Simulation summary

Formula & Symmetry & System & Functional & Remark & Result & experiment \\
\hline
GaAl2N3 & Immm & +0.75% biaxial strain in the (010) plane & HSEsol & - & calculated electronic band gap 4.00 eV & GaAl2N3 (alloy, P63mc): band gap 4.87 eV (film, optical transmittance and reflectance) \\
Fe2CoGe (iron cobalt germanide) & P4/mmm & on the lattice of Fe2SiGe & DFT-r2SCAN & doubtful; without LO-TO splitting & highest Γ-point phonon frequency 343 cm^-1 & - \\